First-principles data

Cu with 0.15% Zr, 200 nm grains and Σ5(310) boundaries
functional: VASP (PBEsol) with Borisov's relation
activation energy of the metal in the covered boundary: 1.60 eV
solute left in the grains: 0.094 at%
segregation energy: -1.75 eV
log10 of the lifetime in hours: 6.43

TiPt₃ [C2/m, no. 12]
functional: r²SCAN
density: 17.38 g/cm³
energy above competing phases: 52 meV/atom
cohesive energy: 6.30 eV/atom
states at Fermi level: 0.56 per eV per atom

Ir₃Ge₅Si₂ [I4/mmm, no. 139]
functional: r²SCAN
formation energy: -0.26 eV per atom

PbAs₂O₆ [P3̄1m, no. 162]
functional: r²SCAN
electronic permittivity by r2SCAN: 4.12

niobium-doped WS₂ with a dopant concentration of 10^20.5 cm⁻³, grown at 1100 °C and anion share 1
functional: VASP (PBEsol)
log10 of the holes per cm³: 20.50
log10 of the solubility per cm³: 20.86
supersaturation: -0.270 eV

slab of platinum on ruthenium on iridium (111) subjected to +2 percent strain at 50 °C
functional: our DFT code (PBE)
d-band centre: -2.65 eV
lowest exchange energy with the second layer: 0.66 eV
CO adsorption energy: -1.34 eV
M-CO stretch of atop CO: 465 cm⁻¹
C-O stretch of atop CO: 2063 cm⁻¹

CaSmSi₂ [Pmmn, no. 59]
functional: r²SCAN
formation energy: -0.74 eV per atom

MgInAlO₄ [C2/m, no. 12]
functional: r²SCAN
formation energy: -2.69 eV per atom

Dy5Pd2Bi [I4/mcm], compare: mixture
functional: LDA
remark: 4f levels left out
volume in LDA: 24.10 Å³ per atom
formation energy in LDA: -0.728 eV per atom

MgHgGeS4 [I-4]
functional: r²SCAN
magnetic moment: 0.00 μB per atom

famatinite Cu3SbS4 [I-42m]
functional: r²SCAN
formation energy: -0.31 eV per atom
observed: formation enthalpy = -248 kJ/mol (powder, 298 K, EMF)

Mg₃V₅B₁₂ [P6̄m2, no. 187]
functional: r²SCAN
volume: 9.3 Å³ per atom

LuOs₂As₂ (001) surface [I4/mmm, no. 139]
functional: r2SCAN+rVV10
surface energy: 0.96 J/m²

BaAcAg2 [P21/m], (10-1) surface
functional: r²SCAN
surface energy: 0.60 J/m²

CuAl2-type Mo₂B
functional: r2SCAN+rVV10
volume: 12.1 Å³ per atom
observed: volume = 12.15 Å³/atom (diffraction)

BaBeSi [P6₃/mmc, no. 194], compare: mixture
functional: PBEsol
volume in PBEsol: 23.31 Å³ per atom
formation energy in PBEsol: -0.190 eV per atom

LaRh [Pm-3m], (211) surface
functional: r2SCAN+rVV10
work function: 2.88 eV

Lu₂CoGa₈ [P4/mmm, no. 123]
functional: r²SCAN
magnetic moment: 0.00 μB per atom

Y₂S₃ [Pnma, no. 62]
functional: HSE06
calculated band gap: 1.41 eV
observed: Y2S3 (monoclinic, P21/m): band gap = 2.58 eV

Cd₄SiS₆ [Cc, no. 9]
functional: HSE06
calculated band gap: 2.58 eV
observed: band gap = 2.75 eV (monoclinic)

AcIrGaSn₂ [Cmcm, no. 63]
functional: r²SCAN
formation energy: -0.67 eV per atom

TlPb₂BrCl₆ [P2₁/m, no. 11]
functional: r2SCAN+rVV10
formation energy: -1.17 eV per atom

NaZnAs (111) surface [F4̄3m, no. 216]
functional: r2SCAN+rVV10
remark: may be polar
surface energy: 0.49 J/m²

LaThPa₈ [P4/nmm, no. 129]
functional: r²SCAN
remark: the magnetic order is undecided
largest atomic moment: 0.10 μB
magnetisation: 0.01 T
size of the spin polarisation at Fermi level: 0.0 %
lead of parallel spins over the best other order: 3 meV per magnetic atom

KLa₂CuTe₄ [P2/m, no. 10]
functional: r²SCAN
formation energy: -1.45 eV per atom

Li2Ca2O3 [R-3m]
functional: r²SCAN
formation energy: -2.67 eV per atom

BaRuGe₃ (100) surface [I4mm, no. 107]
functional: r²SCAN
work function: 3.43 eV

Pt6Pb2P [I4/mmm], (001) surface
functional: RPBE
adsorption energy of C by RPBE: 3.33 eV
adsorption energy of CH3 by RPBE: 1.06 eV
adsorption energy of C less that of CH3 by RPBE: 2.27 eV

SmLu₂Pd₂ [R3̄, no. 148]
functional: r²SCAN
density: 10.07 g/cm³
states at Fermi level: 0.969 per eV per atom

TaNb4Te2S2 [Cm]
functional: r²SCAN
magnetic moment: 0.00 μB per atom

CsBO₂ (010) surface [Cmc2₁, no. 36]
functional: r2SCAN+rVV10
surface energy: 0.24 J/m²

beryllium-doped GaAs with a dopant concentration of 10^19.35 cm⁻³, grown at 480 °C and anion share 0.7
functional: our DFT code (r2SCAN)
remark: an upper limit
log10 of the compensating charge per cm³: 12